DFT results

Q: What does PET-OMAD-S (machine-learned potential) give for trigonal AlTaHfC in P-3m1 (P-3m1 order with 17% unlike pairs)?
A: The Debye temperature from elastic constants is 406.4 K.

Q: What does PBE give for alpha-cristobalite SiO2 in P4_12_12 (at 6 GPa) (remark: without LO-TO splitting)?
A: The maximum zone-center phonon frequency (no LO-TO splitting) is 1094 cm⁻¹.
Measurements on SiO2 (P41212) at ambient pressure find a highest zone-centre phonon of 1196 cm⁻¹ (powder, infrared spectroscopy).

Task: estimate the vdW-DF-cx result for hexagonal WMo2NbS8 in P-6m2 (remark: doubtful).
Answer: near-Fermi-level density of states (DOS, window half-width ≈ 0.4 eV) 0.191 states/eV per atom

Q: What does LDA give for orthorhombic GaB3N2As2 in Pmm2 (at 6 GPa)?
A: The calculated band gap is 0.25 eV.

Q: What does MACE-MPA-0 (machine-learned potential) give for trigonal TaSiC2 in P3m1?
A: The lowest ω_opt(Γ) (< 0 if imaginary) is 35.31 cm⁻¹.

Q: What does MACE-MPA-0 (machine-learned potential) give for trigonal In3P2Sb in P3m1 (remark: without LO-TO splitting)?
A: The maximum zone-center phonon frequency (no LO-TO splitting) is 312 cm⁻¹.
When In3P2Sb (alloy, F-43m) is measured, the highest zone-centre phonon is 295 cm⁻¹ (film, room-temperature Raman scattering).

Q: What does PBEsol give for monoclinic In2GaSb3 in Cc?
A: The mean distance between the indium site and the 4 closest atoms is 2.819 Å.

Task: estimate the PBEsol result for orthorhombic Na3SbAs2Cl2 in Fmm2 (at 4.5 GPa).
Answer: volume 20.7 Å^3/atom

Q: What does AM05 give for RuIr in P-6m2 (remark: doubtful: it includes the strain energy of another functional's geometry)?
A: The ΔE relative to P4/mmm is 1.50 meV per atom.

Q: What does PBE+D3(BJ) give for NbWS3Se in C2/m (-0.75% biaxial strain in the (100) plane)?
A: The a-axis lattice constant is 24.98 Å, the lattice constant b is 3.235 Å, the c-axis length is 5.606 Å, the ρ is 6.787 g/cc, the mean nearest-neighbor separation is 2.438 Å and the minimum first-shell distance around Se is 2.542 Å.

Q: What does WC give for La2FeScO6 in R-3 (-1.5% uniaxial strain along [0001])?
A: The maximum atom-resolved spin moment is 3.871 μB.

Task: estimate the r2SCAN result for R8 Ge in R-3.
Answer: a-axis lattice constant 9.888 Å, c-axis length 5.909 Å, ρ 5.785 g/cc and mean nearest-neighbor separation 2.465 Å
Experiment gives Ge (cubic, Fd-3m) a density of 5.323 g/cm³ (298 K).

Task: estimate the SCAN result for monoclinic Ta2LuLaO8 in P2.
Answer: hole effective mass (harmonic mean over directions) 2.470 mₑ

Task: estimate the r2SCAN result for trigonal AlGaInN3 in P3m1.
Answer: electron effective mass m* 0.16 mₑ

Task: estimate the PBE+U result for orthorhombic Mn3CdK4F12 in Cmmm.
Answer: maximum atom-resolved spin moment 4.670 μB

Q: What does PBE give for Cs2LiVO4 in Cmc21 (+2% biaxial strain in the (001) plane)?
A: The E_strain is 2.514 meV per atom and the average in-plane normal stress (+ tensile, − compressive) is 1.071 GPa.